{"compound": "Si4GeCSn2", "space_group": "Cm, monoclinic", "system": "+0.75% biaxial strain in the (001) plane", "method": "TPSS", "DOS within ~0.2 eV of EF [states/eV per atom]": 0.114, "strain energy Es [meV atom⁻¹]": 1.068, "⟨σ∥⟩ (tension positive) [GPa]": 1.086}
{"compound": "CaCdZnSb2", "space_group": "P3m1", "system": "+1% biaxial strain in the (0001) plane", "method": "DFT (LDA)", "DOS within ~0.2 eV of EF [states/eV per atom]": 0.051}
{"compound": "Ge2Pb9C", "space_group": "P3m1, trigonal", "method": "PET-MAD-S 1.6 (machine-learned potential)", "bulk modulus B [GPa]": 36}
{"compound": "CsCl-type CoAl", "method": "DFT-PBE", "remark": "without LO-TO splitting", "ω_max(Γ) [cm⁻¹]": 330}
{"compound": "CuInO3", "space_group": "R3m, rhombohedral", "method": "DFT (r2SCAN)", "DOS within ~0.2 eV of EF [states/eV per atom]": 0.333}
{"compound": "Pd4Sn2Si3", "space_group": "Amm2", "method": "DFT (r2SCAN)", "calculated density [g/cm3]": 7.025, "mean nearest-neighbour distance [angstrom]": 2.451, "cell parameter a [angstrom]": 2.981, "lattice parameter b [angstrom]": 9.408, "c-axis lattice parameter [angstrom]": 12.60, "Sn-site bond length averaged over the 11 nearest neighbours [angstrom]": 3.273}
{"compound": "MgSO4", "space_group": "Cmcm, orthorhombic", "system": "-1.5% biaxial strain in the (001) plane", "method": "DFT (r2SCAN)", "longest center-to-vertex distance in the Mg coordination polyhedron [angstrom]": 2.121, "ε⊥ (normal to the (001) plane) [%]": 1.182}
{"compound": "Cd3SnS2Te2", "space_group": "P4/mmm, tetragonal", "method": "DFT (r2SCAN)", "DOS within ~0.2 eV of EF [states/eV per atom]": 0.137}
{"compound": "Pb3S2Se", "space_group": "P-3m1, trigonal", "method": "AM05", "stiffness matrix element C33 [GPa]": 80.07, "stiffness matrix element C44 [GPa]": 47.93, "ν_VRH": 0.257, "speed of sound (longitudinal, polycrystalline) [km s⁻¹]": 3.530, "transverse acoustic velocity vT in polycrystalline form [km s⁻¹]": 2.018, "elastic-constant Debye temperature TD [K]": 221.6}
{"compound": "RuCo2Ni2Si10", "space_group": "R3m, rhombohedral", "system": "-3% uniaxial strain along [1-100]", "method": "DFT-PBEsol", "average transverse strain [%]": 1.060}
{"compound": "LaFeO3", "space_group": "R-3c, rhombohedral", "system": "started as R3c", "method": "revPBE", "remark": "doubtful: it includes the strain energy of another functional's geometry", "total energy with respect to the R-3c structure [meV atom⁻¹]": -0.26}
{"compound": "Re3Pd5", "space_group": "Pmm2, orthorhombic", "method": "MACE-MPA-0 (machine-learned potential)", "softest optical mode frequency at q = 0 (negative if unstable) [cm⁻¹]": 58.33}
{"compound": "diamond (C)", "system": "-1% uniaxial strain along [001]", "method": "DFT-PBE", "strain energy Es [meV atom⁻¹]": 1.981, "tension-positive uniaxial stress [GPa]": -10.33}
{"compound": "SiNbN2", "space_group": "P3m1, trigonal", "method": "MACE-MPA-0 (machine-learned potential)", "stiffness matrix element C44 [GPa]": 88.92, "ν_VRH": 0.308, "speed of sound (longitudinal, polycrystalline) [km s⁻¹]": 8.194, "transverse acoustic velocity vT in polycrystalline form [km s⁻¹]": 4.313, "elastic-constant Debye temperature TD [K]": 639.4}
{"compound": "W3MoSe2Te6", "space_group": "Pm, monoclinic", "system": "-1.5% biaxial strain in the (001) plane", "method": "r²SCAN+D3(BJ)", "DOS within ~0.4 eV of EF [states/eV per atom]": 0.221, "strain energy Es [meV atom⁻¹]": 6.511, "⟨σ∥⟩ (tension positive) [GPa]": -2.912}
{"compound": "Cs4CrSbO5", "space_group": "Cm, monoclinic", "method": "DFT (r2SCAN)", "largest local magnetic moment (spin contribution) [Bohr magnetons]": 2.740}
{"compound": "Li2IrOsO6", "space_group": "R-3, rhombohedral", "method": "revPBE", "DOS within ~0.2 eV of EF [states/eV per atom]": 0.440}
{"compound": "CuPt-ordered GaP0.5As0.5", "space_group": "R3m, rhombohedral", "method": "hybrid DFT (HSE06)", "calculated minimum vertical band gap [eV]": 1.607, "experiment": "GaP0.5As0.5 (alloy, F-43m): smallest direct gap = 2.04 eV (polycrystal, 1e+17 carriers per cm³, 300 K, electroreflectance)"}
{"compound": "tetragonal rutile SnO2", "system": "+2.4% biaxial strain in the (110) plane, other dimensions held", "method": "rigid-ion Morse (force field)", "softest optical mode frequency at q = 0 (negative if unstable) [cm⁻¹]": 163.5}
{"compound": "YCuOTe", "space_group": "P3m1, trigonal", "method": "LAK", "remark": "doubtful: it includes the strain energy of another functional's geometry", "E_f [eV/atom]": -1.69}
{"compound": "ordered Ga0.5Al0.5P", "space_group": "P-4m2, tetragonal", "system": "+3% uniaxial strain along [100], other dimensions held", "method": "DFT-PBEsol", "static dielectric constant κ": 12.0}
{"compound": "CoAg2Cu5", "space_group": "P3m1", "system": "-1.5% uniaxial strain along [1-100]", "method": "PET-OMat-S (machine-learned potential)", "strain energy Es [meV atom⁻¹]": 1.085, "tension-positive uniaxial stress [GPa]": -1.716}
{"compound": "Mo3ReS8", "space_group": "P-6m2, hexagonal", "system": "at 2 GPa", "method": "DFT (LDA)", "DOS within ~0.4 eV of EF [states/eV per atom]": 0.250}
{"compound": "Nb2MoSi6", "space_group": "C222, orthorhombic", "system": "-0.75% biaxial strain in the (001) plane", "method": "DFT (r2SCAN)", "DOS within ~0.2 eV of EF [states/eV per atom]": 0.314, "strain energy Es [meV atom⁻¹]": 2.199, "⟨σ∥⟩ (tension positive) [GPa]": -3.082}
{"compound": "In2TiAlSbAs3", "space_group": "Cm, monoclinic", "method": "MACE-MPA-0 (machine-learned potential)", "E_f [eV/atom]": -0.18}
{"compound": "NbMoGe2Si2", "space_group": "F222, orthorhombic", "system": "-2.25% uniaxial strain along [100]", "method": "DFT (LDA)", "volume [Å3/atom]": 14.2}
{"compound": "L11 CoPt", "space_group": "R-3m", "method": "vdW-DF-C09", "total magnetic moment per atom [μB/atom]": 1.06, "experiment": "CoPt (tetragonal, P4/mmm): saturation moment per atom = 1.18 μB (low temperature)"}
{"compound": "ordered Sn0.5Si0.5O2", "space_group": "Pmn2_1, orthorhombic", "system": "-1% biaxial strain in the (001) plane", "method": "vdW-DF-C09", "directional harmonic mean hole mass ⟨1/mh*⟩⁻¹ [m₀]": 1.678, "strain energy Es [meV atom⁻¹]": 2.412, "⟨σ∥⟩ (tension positive) [GPa]": -3.680}
{"compound": "anatase (TiO2)", "system": "at 9 GPa", "method": "GW (G0W0 from PBE)", "calculated minimum vertical band gap [eV]": 4.015, "experiment": "TiO2 (anatase, I41/amd) at ambient pressure: smallest direct gap = 3.98 eV (experiment quoted from earlier work)"}
{"compound": "Sr2ZrSnO6", "space_group": "Pmm2, orthorhombic", "method": "DFT-PBEsol", "calculated minimum vertical band gap [eV]": 2.498}
{"compound": "ordered Ru2Ge0.5Si0.5", "space_group": "P-6m2, hexagonal", "method": "DFT-PBEsol", "E_f [eV/atom]": -0.05}
{"compound": "ordered Mg0.25Zn0.75Te", "space_group": "I-42m, tetragonal", "system": "+1.6% uniaxial strain along [110]", "method": "HSE06@PBE", "calculated minimum vertical band gap [eV]": 2.248, "experiment": "unstrained Mg0.25Zn0.75Te (alloy, F-43m): band gap = 2.4 eV (UV-vis-NIR transmittance)"}